DFT results

Pt₄SSe₄Te₃ (Cm), (001) biaxial strain, ε = +2.4% / PBE+D3(BJ) / mean atomic volume 22 Å3/atom
Zr4Cr3N7 (C2/m), -2% uniaxial strain along [100] / DFT-PBEsol / maximum first-shell bond length around zirconium 2.284 Å / mean strain normal to the load axis 0.470 %
α-quartz silica (P3₂21), (0001) biaxial strain, ε = +2.4% / HSE06@PBE / theoretical band gap 7.5 eV; vs expt.: unstrained SiO2 (quartz, P3121): band gap 9.0 eV (approximate)
cupric oxide, sheet / DFT-PBE / WF 5.2 eV
La2ScLuO6 (Pm) / DFT-PBE / theoretical band gap 3.6 eV
Mn₂SeTe (P-6m2), (0001) biaxial strain, ε = -1.2% / PET-OMat-S (machine-learned potential) / total energy per atom referenced to zero strain 1.352 meV/atom / mean in-plane normal stress in the tension-positive convention -0.783 GPa
AlCu₆Sn (Pmm2) / PBEsol+D3 / mean density of states in a window of roughly ±0.2 eV centred on EF 0.278 states/eV per atom
C₂PtRb₂ (P-3m1) / PET-OMat-S (machine-learned potential) / mean atomic volume 27 Å3/atom; vs expt.: volume 26.08 Å³/atom (diffraction)